| Crystal | Space group | System | Functional | Remark | Result | measured |
|---|---|---|---|---|---|---|
| SC16 gallium arsenide | Pa-3 | - | PET-OMAD-S (machine-learned potential) | - | direction-averaged lattice contribution to the thermal conductivity at 300 K 10.45 W m⁻¹ K⁻¹; lattice thermal conductivity (κ_xx + κ_yy + κ_zz)/3 at 300 K with one isotope per element 10.49 W m⁻¹ K⁻¹ | GaAs (zincblende, F-43m): thermal conductivity 0.45 W/(cm K) (300 K) |
| CaMg₂AsP | P3m1 | superlattice with 3/3 periodicity | GGA-PBEsol | - | direction-averaged lattice contribution to the thermal conductivity at 300 K 4.298 W m⁻¹ K⁻¹; lattice thermal conductivity perpendicular to the c axis at 300 K 4.976 W m⁻¹ K⁻¹; κ_L along the c axis at 300 K 2.941 W m⁻¹ K⁻¹; lattice thermal conductivity (κ_xx + κ_yy + κ_zz)/3 at 300 K with one isotope per element 4.340 W m⁻¹ K⁻¹ | - |
| Mg₂ZnO₃ | I4/mmm | [110] axis strained uniaxially by +1.2% | r²SCAN | - | direction-averaged lattice contribution to the thermal conductivity at 300 K 20.03 W m⁻¹ K⁻¹; lattice thermal conductivity perpendicular to the c axis at 300 K 22.89 W m⁻¹ K⁻¹; lattice thermal conductivity (κ_xx + κ_yy + κ_zz)/3 at 300 K with one isotope per element 20.64 W m⁻¹ K⁻¹ | - |
| LuCuSSe | P3m1 | - | PET-OMat-S+D3(BJ) (machine-learned potential) | - | direction-averaged lattice contribution to the thermal conductivity at 300 K 4.851 W m⁻¹ K⁻¹; lattice thermal conductivity perpendicular to the c axis at 300 K 5.454 W m⁻¹ K⁻¹; κ_L along the c axis at 300 K 3.645 W m⁻¹ K⁻¹; lattice thermal conductivity (κ_xx + κ_yy + κ_zz)/3 at 300 K with one isotope per element 4.880 W m⁻¹ K⁻¹ | - |
| C40 CrSi2 | P6222 | -1.2% uniaxial strain along [0001] | PET-OMAD-S+D3(BJ) (machine-learned potential) | - | direction-averaged lattice contribution to the thermal conductivity at 300 K 30.57 W m⁻¹ K⁻¹; lattice thermal conductivity perpendicular to the c axis at 300 K 28.25 W m⁻¹ K⁻¹; κ_L along the c axis at 300 K 35.22 W m⁻¹ K⁻¹; lattice thermal conductivity (κ_xx + κ_yy + κ_zz)/3 at 300 K with one isotope per element 31.98 W m⁻¹ K⁻¹ | unstrained CrSi2 (P6222): thermal conductivity 6.28 W/(m K), thermal conductivity 10.5 W/(m K) (single crystal, in the basal plane, 300 K, less the electrons' part), thermal conductivity 14.5 W/(m K) (single crystal, along c, 300 K, less the electrons' part) |
| rutile hafnium oxide | - | +2% (001) biaxial strain | PET-OMat-S (machine-learned potential) | - | direction-averaged lattice contribution to the thermal conductivity at 300 K 17.08 W m⁻¹ K⁻¹; lattice thermal conductivity perpendicular to the c axis at 300 K 13.55 W m⁻¹ K⁻¹; κ_L along the c axis at 300 K 24.13 W m⁻¹ K⁻¹; lattice thermal conductivity (κ_xx + κ_yy + κ_zz)/3 at 300 K with one isotope per element 17.16 W m⁻¹ K⁻¹ | unstrained HfO2 (monoclinic, P21/c): thermal conductivity 1.14 W/(m K); unstrained HfO2 (phase not stated): thermal conductivity 1.67 W/(m K) (311 K), thermal conductivity 1.1 W/(m K) (298 K) |
| AlP | P42/mnm | - | PET-MAD-S 1.6 (machine-learned potential) | - | direction-averaged lattice contribution to the thermal conductivity at 300 K 56.32 W m⁻¹ K⁻¹; lattice thermal conductivity perpendicular to the c axis at 300 K 48.06 W m⁻¹ K⁻¹; κ_L along the c axis at 300 K 72.83 W m⁻¹ K⁻¹; lattice thermal conductivity (κ_xx + κ_yy + κ_zz)/3 at 300 K with one isotope per element 56.32 W m⁻¹ K⁻¹ | AlP (zincblende, F-43m): thermal conductivity 0.9 W/(cm K), or 90 W/(m K) |
| NaBeSb | P4/nmm | - | r²SCAN | - | direction-averaged lattice contribution to the thermal conductivity at 300 K 4.409 W m⁻¹ K⁻¹; lattice thermal conductivity perpendicular to the c axis at 300 K 5.667 W m⁻¹ K⁻¹; κ_L along the c axis at 300 K 1.893 W m⁻¹ K⁻¹; lattice thermal conductivity (κ_xx + κ_yy + κ_zz)/3 at 300 K with one isotope per element 4.433 W m⁻¹ K⁻¹ | - |
| Mg6ZnO7 | R-3m | at 8 GPa | r²SCAN | - | direction-averaged lattice contribution to the thermal conductivity at 300 K 25.41 W m⁻¹ K⁻¹; lattice thermal conductivity perpendicular to the c axis at 300 K 30.43 W m⁻¹ K⁻¹; κ_L along the c axis at 300 K 15.39 W m⁻¹ K⁻¹; lattice thermal conductivity (κ_xx + κ_yy + κ_zz)/3 at 300 K with one isotope per element 27.72 W m⁻¹ K⁻¹ | - |
| 3R delafossite YCuO₂ | - | +4.5% [11-20]/[1-100] shear strain | r²SCAN | doubtful: differences from other cells or methods may come from unequal k-meshes, smearings or other settings | direction-averaged lattice contribution to the thermal conductivity at 300 K 19.83 W m⁻¹ K⁻¹; lattice thermal conductivity perpendicular to the c axis at 300 K 18.08 W m⁻¹ K⁻¹; κ_L along the c axis at 300 K 23.33 W m⁻¹ K⁻¹; lattice thermal conductivity (κ_xx + κ_yy + κ_zz)/3 at 300 K with one isotope per element 20.15 W m⁻¹ K⁻¹ | - |
| indium nitride (InN) | F-43m | +2.4% (001) biaxial strain | PET-OMAD-S+D3(BJ) (machine-learned potential) | - | direction-averaged lattice contribution to the thermal conductivity at 300 K 96.40 W m⁻¹ K⁻¹; lattice thermal conductivity perpendicular to the c axis at 300 K 98.24 W m⁻¹ K⁻¹; κ_L along the c axis at 300 K 92.73 W m⁻¹ K⁻¹; lattice thermal conductivity (κ_xx + κ_yy + κ_zz)/3 at 300 K with one isotope per element 97.27 W m⁻¹ K⁻¹ | unstrained InN (P63mc): thermal conductivity 120 W/(m K), thermal conductivity 120 W/(m K) (295 K); unstrained InN (wurtzite, P63mc): thermal conductivity 1 W/(cm K) (300 K) |
| SnGeO4 | I-4m2 | at 5 GPa | r²SCAN | doubtful: two programs disagree under PBEsol | direction-averaged lattice contribution to the thermal conductivity at 300 K 15.08 W m⁻¹ K⁻¹; κ_L along the c axis at 300 K 12.34 W m⁻¹ K⁻¹; lattice thermal conductivity (κ_xx + κ_yy + κ_zz)/3 at 300 K with one isotope per element 15.32 W m⁻¹ K⁻¹ | - |
| NaRhSe₂ | P-3m1 | - | r²SCAN | - | direction-averaged lattice contribution to the thermal conductivity at 300 K 8.830 W m⁻¹ K⁻¹; lattice thermal conductivity perpendicular to the c axis at 300 K 12.10 W m⁻¹ K⁻¹; κ_L along the c axis at 300 K 2.296 W m⁻¹ K⁻¹; lattice thermal conductivity (κ_xx + κ_yy + κ_zz)/3 at 300 K with one isotope per element 9.070 W m⁻¹ K⁻¹ | - |
| ordered In₀.₅Al₀.₅N | R-3m | - | PET-OMAD-S+D3(BJ) (machine-learned potential) | - | direction-averaged lattice contribution to the thermal conductivity at 300 K 15.21 W m⁻¹ K⁻¹; lattice thermal conductivity perpendicular to the c axis at 300 K 15.61 W m⁻¹ K⁻¹; κ_L along the c axis at 300 K 14.42 W m⁻¹ K⁻¹; lattice thermal conductivity (κ_xx + κ_yy + κ_zz)/3 at 300 K with one isotope per element 15.23 W m⁻¹ K⁻¹ | - |
| anatase-type SnO2 | I41/amd | - | r²SCAN | - | direction-averaged lattice contribution to the thermal conductivity at 300 K 24.02 W m⁻¹ K⁻¹; lattice thermal conductivity perpendicular to the c axis at 300 K 27.06 W m⁻¹ K⁻¹; κ_L along the c axis at 300 K 17.95 W m⁻¹ K⁻¹; lattice thermal conductivity (κ_xx + κ_yy + κ_zz)/3 at 300 K with one isotope per element 24.71 W m⁻¹ K⁻¹ | SnO2 (P42/mnm): thermal conductivity 0.302 W/(cm K) (ceramic, 310.5 K, 98 wt% SnO2, bulk density 6.56 g/cm3); SnO2 (rutile, P42/mnm): thermal conductivity 55 W/(m K) (in the basal plane); SnO2 (tetragonal, P42/mnm): thermal conductivity 51.4 W/(m K) (single crystal, along c, 298 K, laser flash) |
| B1 aluminum nitride | - | -1% (110) biaxial strain | PET-OMAD-S+D3(BJ) (machine-learned potential) | - | direction-averaged lattice contribution to the thermal conductivity at 300 K 98.58 W m⁻¹ K⁻¹; lattice thermal conductivity (κ_xx + κ_yy + κ_zz)/3 at 300 K with one isotope per element 98.71 W m⁻¹ K⁻¹ | unstrained AlN (wurtzite, P63mc): thermal conductivity 2.85 W/(cm K) (300 K, highest measured value) |